As measured, TlAgTe (Pnma) has a formation enthalpy of -64 kJ/mol, or -0.22 eV per atom (at 298 K, by electromotive force measurements). Calculations on TlAgTe (P4/nmm) with r2SCAN yield a ΔHf of -0.25 eV per atom.
With vdW-DF3-opt2, we obtain for PbGe2S3 (Ama2, #40) a ΔHf of -0.40 eV per atom.
Calculations on TaVH4 (tantalum vanadium hydride) (I41/amd, #141) with r2SCAN yield a volume of 7.1 Å3/atom.
Calculations on cubic Laves phase CaRh2 with r2SCAN yield a logarithmic moment ω_log of the Eliashberg spectral function at the r2SCAN level of 11.0 meV, a London magnetic penetration depth of the defect-free crystal from r2SCAN of 68 nm, a r2SCAN superconducting coherence length in the clean limit of 8 nm, a spread of SC gap Δ(k) over the FS, r2SCAN of 19 % and a r2SCAN-calculated λ × mean-squared phonon energy of 259 meV².